## AlO3Sc (space group Cmcm)
r²SCAN results
calculated electronic band gap: 3.24 eV

## AgAlCo6 (space group R-3m)
r²SCAN results
calculated electronic band gap: 0.00 eV

## Fe8H6O15 (space group Pm)
r2SCAN+U+rVV10 results
calculated electronic band gap: 1.57 eV

## SiAs (space group Fd-3m)
HSE06 results
calculated electronic band gap: 2.18 eV
expt.: SiAs (C2/m): band gap 1.45 eV (powder, diffuse reflectance)

## Ti5Fe4Ru (space group P4/m)
r²SCAN results
calculated electronic band gap: 0.00 eV

## Ca2O4Si (space group Fddd), spin-paired calculation
r²SCAN results
calculated electronic band gap: 4.95 eV

## GdRuO3 (space group Pnma)
r²SCAN results
calculated electronic band gap: 0.28 eV

## YAlO3 (space group Imma)
HSE06 results
calculated electronic band gap: 6.02 eV